{"formula": "NaLuTe2", "sg": "P63/mmc", "xc": "r2SCAN", "directional harmonic mean hole mass ⟨1/mh*⟩⁻¹ [m_e]": 0.339, "Hill-averaged shear modulus GH [GPa]": 15.07, "E_VRH [GPa]": 39.30, "C11 [GPa]": 69.76, "C12 [GPa]": 19.00}
{"formula": "CaZnSeTe", "sg": "R3m, #160", "xc": "AM05", "remark": "doubtful", "directional harmonic mean hole mass ⟨1/mh*⟩⁻¹ [m_e]": 1.029}
{"formula": "C₄Cl₃CoO₄Ge", "sg": "R3, #146", "case": "at 1 gigapascals", "xc": "r²SCAN+D3(BJ)", "ΔV/V [%]": -7.515}
{"formula": "Ag₉Cu", "sg": "P4/m, #83", "case": "+3% equibiaxial strain in (100)", "xc": "PET-OMAD-S (machine-learned potential)", "average volume per atom [Å³/atom]": 16.4}
{"formula": "B2 LuZn", "sg": "Pm3̄m, #221", "case": "-2.4% equibiaxial strain in (001)", "xc": "PBEsol", "average volume per atom [Å³/atom]": 19.8, "measured": "unstrained LuZn (Pm-3m): volume 21.27 Å³/atom (diffraction)"}
{"formula": "Ti₄MnSe₈", "sg": "R3̄m, #166", "xc": "HSE06", "maximum spin magnetic moment on a single atom [Bohr magnetons]": 4.387}
{"formula": "CrCoPt₂", "sg": "P4/mmm, #123", "xc": "LDA", "remark": "doubtful", "net magnetization [Bohr magnetons per atom]": 0.28}
{"formula": "ScPt₅In₂", "sg": "I4/mmm, #139", "xc": "r²SCAN-L", "N(E) within ~0.2 eV of EF [states/eV per atom]": 0.266}
{"formula": "hexagonal Mn₃Ge", "sg": "P6₃/mmc, #194", "case": "uniaxial strain ε = +0.75% along [0001]", "xc": "MACE-MPA-0 (machine-learned potential)", "average volume per atom [Å³/atom]": 11.9}
{"formula": "elpasolite Cs₂NaYbF₆", "xc": "HSE06", "remark": "doubtful", "directional harmonic mean hole mass ⟨1/mh*⟩⁻¹ [m_e]": 8.635}
{"formula": "CdHg₂ZnS₄", "sg": "P1, #1", "xc": "PBEsol", "directional harmonic mean hole mass ⟨1/mh*⟩⁻¹ [m_e]": 0.123, "energy relative to the I4̄2m ordering [meV per atom]": 7.082}
{"formula": "BaCrV₂O₈", "sg": "P3̄m1, #164", "case": "using the BaMoV₂O₈ cell parameters", "xc": "AM05", "net magnetization [Bohr magnetons per atom]": 0.17}
{"formula": "Fe₁₀Ga₅Sn", "sg": "Immm, #71", "xc": "PBEsol+DMFT", "calculated electronic band gap [eV]": 0.00}
{"formula": "AuHgGa₂", "sg": "Cmcm, #63", "xc": "LDA", "N(E) within ~0.2 eV of EF [states/eV per atom]": 0.357}
{"formula": "Al₅Ga₂P₆As", "sg": "R3m, #160", "case": "at 1 gigapascals", "xc": "PBEsol", "average volume per atom [Å³/atom]": 20.5}
{"formula": "TiRhCoGe", "sg": "R3m, #160", "case": "+0.8% equibiaxial strain in (0001)", "xc": "PBEsol", "net magnetization [Bohr magnetons per atom]": 0.00}
{"formula": "MgTl₂CdF₆", "sg": "P4/mmm, #123", "case": "at 3 gigapascals", "xc": "PBEsol", "remark": "doubtful", "directional harmonic mean hole mass ⟨1/mh*⟩⁻¹ [m_e]": 0.836}
{"formula": "K2Cu", "sg": "P6/mmm", "xc": "SCAN+rVV10", "remark": "doubtful: it includes the strain energy of another functional's geometry", "heat of formation [eV atom⁻¹]": 0.53}
{"formula": "PbCu₂SiTe₄", "sg": "I222, #23", "xc": "TASK", "effective mass of electrons [m_e]": 0.28}
{"formula": "SrGaBO₄", "sg": "Pnma, #62", "xc": "PBEsol", "average volume per atom [Å³/atom]": 11.6, "measured": "SrGaBO4 (Pccn): volume 14.18 Å³/atom (diffraction)"}
{"formula": "C7H5NO5", "sg": "P-1", "xc": "LDA", "remark": "doubtful: it includes the strain energy of another functional's geometry", "heat of formation [eV atom⁻¹]": -0.56}
{"formula": "mercuric chloride", "sg": "Pnma, #62", "xc": "HSE06+D3", "calculated Eg (direct) [eV]": 4.347, "measured": "band gap 4.4 eV"}
{"formula": "Sr₃MoO₆", "sg": "P2₁/c, #14", "case": "at 2 gigapascals", "xc": "r2SCAN", "average volume per atom [Å³/atom]": 14.5}
{"formula": "PtAg2Sn4", "sg": "C2/m", "xc": "rev-vdW-DF2", "average volume per atom [Å³/atom]": 23.7}
{"formula": "Pt3FePdNi3", "sg": "P4mm", "xc": "PBEsol+DMFT", "calculated electronic band gap [eV]": 0.00}
{"formula": "FePd₂Cu", "sg": "I4/mmm, #139", "case": "ferromagnetic alignment", "xc": "rMGGAC", "net magnetization [Bohr magnetons per atom]": 0.98}
{"formula": "Ca3Fe2O5Br2", "sg": "I4/mmm", "case": "-4.5% biaxial strain in the (001) plane", "xc": "r²SCAN+D3(BJ)", "net magnetization [Bohr magnetons per atom]": 0.71}
{"formula": "Co₂RuNi₂Al₅", "sg": "P4mm, #99", "xc": "r2SCAN", "N(E) within ~0.2 eV of EF [states/eV per atom]": 0.367, "near-EF spin polarization [%]": 22.75, "maximum spin magnetic moment on a single atom [Bohr magnetons]": 0.679}
{"formula": "PbMg₂Cl₆", "sg": "P3̄1m, #162", "xc": "LDA", "threshold energy for strong absorption (10 per micrometer) [eV]": 4.167, "R(589 nm) [%]": 12.92, "n at 589 nm": 2.122, "extinction coefficient at 589 nm": 0.000, "n at 193 nm": 1.327, "extinction coefficient at 193 nm": 0.903}
{"formula": "Mo₂VTe₄", "sg": "P1̄, #2", "xc": "PBEsol", "N(E) within ~0.4 eV of EF [states/eV per atom]": 0.672, "maximum spin magnetic moment on a single atom [Bohr magnetons]": 1.677}
{"formula": "CoPd₂", "sg": "C2/m, #12", "case": "AFM stacking of FM (010) layers", "xc": "HSE06", "remark": "doubtful: it includes the strain energy of another functional's geometry", "energy relative to the ferromagnetically initialized state [meV per Co atom]": -103.6}
{"formula": "SrGeOSe2", "sg": "P212121", "xc": "HSE06", "remark": "doubtful: it includes the strain energy of another functional's geometry", "heat of formation [eV atom⁻¹]": -1.57}